First-principles data

Q: What does DD-r2SCANH with spin-orbit coupling give for Ba16ZrSn7S32 (P1)?
A: The calculated band gap is 3.7 eV.

Q: What does RPBE give for a (01-18)-oriented surface of rhombohedral Zr4CN3 (R-3m) (slab: large)?
A: The adsorption energy of O by RPBE is -0.86 eV.

Q: What does PET-MAD, by classical dynamics give for orthorhombic Zr4AlN2 (Cmcm) (temperature: 1600)?
A: The mean linear thermal expansion from 300 K to 1600 K in dynamics under a universal potential is 10.4 10⁻⁶/K.

Q: What does r²SCAN give for a (101)-oriented surface of monoclinic CuGe2As3 (Cc) (slab: large)?
A: The adsorption energy of H by r2SCAN is -0.49 eV, the adsorption energy of CH3 by r2SCAN is -0.12 eV and the adsorption energy of H less that of CH3 by r2SCAN is -0.37 eV.

Q: What does HSE give for Zr2N2S (P63/mmc)?
A: The volume is 14 Å³/atom.
When it is measured, the volume is 14.47 Å³/atom (diffraction).

Q: What does r²SCAN give for orthorhombic Cu12Ga3Ge (Pmm2)?
A: The formation energy is -0.1 eV/atom.

Q: What does r2SCAN+rVV10 give for tetragonal CuCd2GaTe4 (I-4)?
A: The volume is 31 Å³/atom.

Task: estimate the r2SCAN+rVV10 result for rhombohedral LuBiTe3 (R3m).
Answer: exfoliation energy 22.0 meV/Å²

Task: estimate the r²SCAN result for cubic Zr63Ru (Im-3m) (remark: the magnetic order is undecided).
Answer: largest atomic moment 0.36 μB, magnetisation 0.01 T and size of the spin polarisation at Fermi level 4 %

Task: estimate the the study of a defect (r2SCAN, along one configuration coordinate) result for Ag substituting for Mg in tetragonal MgBeSi2P4 (I-4).
Answer: width of the defect's emission band at half its height, at 300 K 0.23 eV and defect's Huang-Rhys factor 3.2

Task: estimate the r²SCAN result for Ta3Ru3Pt2 (Pmmm).
Answer: bulk modulus 278 GPa

Q: What does r²SCAN give for monoclinic Ca3V2O8 (C2/m)?
A: The flatness of the equilibrium shape is 1.133, the share of the equilibrium shape on its main form of face is 22 %, the mean surface energy of the equilibrium shape is 0.72 J/m², the formation energy of a 5 nm particle is -3.003 eV per atom and the sphericity of the equilibrium shape is 0.94.

Q: What does r²SCAN give for triclinic Gd8Lu7RhO24 (P-1) (remark: the magnetic order is undecided)?
A: The net magnetic moment is 0.0 μB/atom.

Q: What does r²SCAN give for the (001) surface of W4B3 (C2/m)?
A: The work function is 4.7 eV.

Task: estimate the HSE06+D3 result for monoclinic Sr2Bi2O2Te3 (C2/m).
Answer: net magnetic moment 0.0 μB/atom

Q: What does r²SCAN give for a (10-1)-oriented surface of monoclinic Sr2CaMoO6 (P21/c)?
A: The surface energy is 1.1 J/m2.